Calculated properties

| compound | space group | system | method | remark | result | measured |
|---|---|---|---|---|---|---|
| cubic Rb2KCrF6 | - | - | CHGNet 0.3.0 (machine-learned potential) | - | volume 18 Å³/atom | volume = 17.14 Å³/atom (diffraction) |
| B11 TiCu | - | 2 GPa | EAM (force field) | - | frequency of the lowest Γ-point optical mode (negative values denote imaginary frequencies) 171.8 1/cm | - |
| Zr6BiSb | P-6m2 | - | rSCAN | - | density of states N(E) averaged over approximately EF ± 0.2 eV 1.141 states/eV per atom | - |
| WMoSe4 | P-6m2 | +0.5% biaxial strain in the (0001) plane | DFT (r2SCAN) | - | CBM effective mass 0.52 m₀ | - |
| trigonal GeZrCSn | P3m1, #156 | - | WC | - | density of states N(E) averaged over approximately EF ± 0.2 eV 0.612 states/eV per atom | - |
| cubic NdPdBi | F-43m, #216 | - | DFT (PBE) | not the ground state | magnetic moment per atom 1.1 Bohr magnetons per atom | - |
| rhombohedral InGaPSb | R3m, #160 | - | PET-OMat-S (machine-learned potential) | - | elastic modulus C44 24.94 GPa; Poisson's ratio νH in the Hill approximation 0.256; empirical Vickers hardness estimate 4.414 GPa; aggregate compressional wave velocity VP 4.232 km/s; speed of sound (shear waves, polycrystal) 2.424 km/s; Debye temperature from elastic wave velocities 263.6 K | - |
| ordered WSe1.5S0.5 | - | isolated sheet | DFT (PBEsol) | - | ionization energy 5.3 eV | - |
| monoclinic ordered Sn0.1Si0.4Ge0.5 | Cm, #8 | - | PET-OMat-S (machine-learned potential) | - | K0 64 GPa | - |
| trigonal ordered Hf0.5Zr0.5Se2 | P-3m1, #164 | - | rSCAN | - | calculated direct band gap 1.241 eV | - |
| trigonal BaCd2Sb2 | P-3m1, #164 | - | DFT (r2SCAN) | doubtful: so small a gap may close between the k-points | calculated energy gap 0.1 eV | - |
| trigonal ordered Ge0.2Si0.8C | P3m1, #156 | under biaxial strain of +1% in the (0001) plane | GFN1-xTB (tight binding) | - | volume 12 Å³/atom | - |